Computed values

At the HSE level, the (001) surface of YNiZn3 (P21/m) (13.0 Å film) shows a near-Fermi-level density of states (DOS, window half-width ≈ 0.2 eV) of 0.522 states/eV per atom.
According to HISS, the (100) surface plane of SnIn₂Ti₅ (I4/mmm, tetragonal) (4.1 Å film) has a calculated bandgap energy of 0.00 eV.
At the HSE level, AgCu₃Sb₄S₈ (Pm, monoclinic) shows an average electron effective mass of 0.38 m₀.
According to r²SCAN, chalcopyrite SnZnAs₂ (I-42d, tetragonal) has a calculated maximum gap around the Fermi energy of 0.320 eV and a calculated ε(lowest unoccupied) − ε(highest occupied) of 0.320 eV. Experiment gives SnZnAs2 (I-42d) a band gap of 0.7 eV (polycrystal, thermal gap from Arrhenius slope of high-temperature conductivity).
At the r²SCAN level, ordered BaIn₀.₂₅Ga₀.₇₅Bi (P3m1, trigonal) shows a harmonic mean of the directional hole effective masses of 0.348 m₀ and a ΔH_mix relative to BaGaBi (P3m1) and BaInBi (P3m1) of 4.443 meV per atom.
According to r2SCAN+SOC, the (11-20) surface plane of InTi₂N (R-3m, rhombohedral) (7.7 Å film) has a near-Fermi-level density of states (DOS, window half-width ≈ 0.2 eV) of 0.645 states/eV per atom.
At the rMS-RPBEl level, PdTe₂ (P-3m1, trigonal) shows a near-Fermi-level density of states (DOS, window half-width ≈ 0.4 eV) of 0.450 states/eV per atom.
At the SevenNet-l3i5 (machine-learned potential) level, CrInScF₆ (C2, monoclinic) (remark: without LO-TO splitting) shows a highest Γ-point phonon frequency of 460 cm⁻¹.